Calculated properties

According to DFT-HSE06, In14AlSb3As12 (#82) has an atomic volume of 29.2 Å³ per atom.
According to DFT-r2SCAN, PtGe2 (Fm-3m) has an atomic volume of 18.2 Å³ per atom. In experiments on PtGe2 (Pnnm), the volume is 17.39 Å³/atom (diffraction).
According to DFT-r2SCAN, tin ditelluride (SnTe2) (#164) has an atomic volume of 34.3 Å³ per atom.
At the r²SCAN+rVV10 level, AgCuReCl6 (#146) shows an atomic volume of 22.2 Å³ per atom.